DFT results

Compound	Space group	System	Functional	Calculated band gap [eV]	experiment
RaSrBr4	R-3m	+3% biaxial strain in the (0001) plane	LDA+SOC	3.62	-
Ti3Pt3Pb2Si	P3m1	on the lattice of Ti3Pt3Ge2Si	DFT-r2SCAN	0.99	-
Al2PSbO8	Cmmm	-	DFT-PBEsol	1.85	-
Cs3LaY2S6	Cm	-	DFT-HSE06	3.36	-
TiSi2C3	I-4m2	+0.75% uniaxial strain along [001]	DFT (LDA)	0.77	-
Ta6Cu3Ag	Amm2	-	HSEsol+SOC	0.00	-
Ba7SrO8	P-6m2	-	DFT-HSE06	3.85	-
Cs2CuAuO4	Amm2	-	DD-r²SCANH	3.92	-
Na2LiInBr6	R3	-	DFT-PBEsol	2.90	-
Rb4IrO4	C2/m	-	SCAN+rVV10	1.02	-
Ag	Fm-3m	-	HSEsol+SOC	0.00	band gap = 0 eV (a metal, no gap)
ordered Cs0.5Na2.5Bi	P3m1	-	DFT-r2SCAN	0.00	-
AgInSSe	I212121	-	DFT-r2SCAN	0.64	-
NaInSeTe	R3m	-	DFT-PBEsol	0.39	-
MgSe	Cm	-	DSH	4.51	MgSe (zinc blende, F-43m): band gap = 4.05 eV (300 K)
WP2	Cmc21	+2% biaxial strain in the (100) plane, other dimensions held	WC	0.00	unstrained WP2 (Cmc21): band gap = 0 eV (a metal, no gap)
RuRh2Pd	P4/mmm	-	rev-vdW-DF2	0.00	-
Sc6Sn2N	P-3m1	-	DFT-PBEsol	0.00	-
HfTa2NbC4	Pmmm	-	DFT-HSE06	0.00	-
Hf2ZrS3Se3	P3m1	-	rVV10	0.28	-
InAl5Sb6	P3m1	-	DFT-HSE06	1.20	-
SrMg5As4	P-3m1	on the lattice of SrMg5P4	DFT-HSE06	1.62	-
pyrite-type SiN2	-	-	DFT-HSE06	6.75	-
BaPt2As	I-42d	-	DFT (LDA)	0.00	-